{"formula": "NiCu₅", "sg": "No. 12", "xc": "PBE", "remark": "doubtful: it includes the strain energy of another functional's geometry", "E_f [eV atom⁻¹]": 0.0}
{"formula": "Na₄SeSO₈", "sg": "No. 22", "case": "chlorine-on-oxygen substitution (ClO) (4-fold site), substitution level 1/16", "xc": "r²SCAN", "total spin moment ms of the cell [μ_B]": 1, "maximum spin magnetic moment on a single atom [μ_B]": 0.216}
{"formula": "CoNi₄Al₂Si₃", "sg": "No. 38", "xc": "r²SCAN", "electronic density of states near the Fermi level (within about 0.4 eV) [states/eV per atom]": 0.367}
{"formula": "NbSe2", "sg": "P63/mmc", "xc": "LDA", "electronic density of states near the Fermi level (within about 0.2 eV) [states/eV per atom]": 0.927}
{"formula": "TiNI (titanium nitride iodide)", "case": "sulfur-on-nitrogen substitution (SN) in a sheet, substitution level 1/8", "xc": "LDA", "remark": "doubtful", "workfunction [eV]": 5.1}
{"formula": "Li4BaN2", "sg": "I41/amd", "case": "(110) surface, 5.5 Å film", "xc": "PBE+D4", "workfunction [eV]": 2.0}
{"formula": "LiVOS", "sg": "R3m", "case": "(11-20) surface, 5.9 Å film", "xc": "PBEsol", "remark": "doubtful: the cells may differ in a second way, such as a distortion that only some of them made, so their differences needn't come from the stated change", "ionization energy [eV]": 3.5}
{"formula": "ZrPtSe₂Te₂", "sg": "No. 6", "xc": "PBE", "electronic density of states near the Fermi level (within about 0.2 eV) [states/eV per atom]": 0.153}
{"formula": "InAl3P2Sb2", "sg": "Pmm2", "xc": "PBE", "E_f [eV atom⁻¹]": -0.3}
{"formula": "NbS₂ (niobium disulphide)", "sg": "No. 136", "case": "(1 0 0)-oriented surface, thickness t = 6.0 Å", "xc": "PBEsol", "⟨dNN⟩ [angstrom]": 2.442, "slab thickness d between the centres of the outermost atoms [angstrom]": 2.993, "min. internuclear distance [angstrom]": 2.442}
{"formula": "CdI2-type tin(IV) selenide", "case": "freestanding sheet, layer number N = 1", "xc": "r2SCAN+rVV10", "theoretical electronic band gap [eV]": 1.0, "experimental value": "bulk SnSe2 (1T layered hexagonal (trigonal), P-3m1): band gap 1.0 eV (optical absorption)"}
{"formula": "Al2SeS", "sg": "R3m", "case": "sheet, 2 layers", "xc": "MACE-MPA-0+D3(BJ) (machine-learned potential)", "cleavage energy [J/m^2]": 0.2}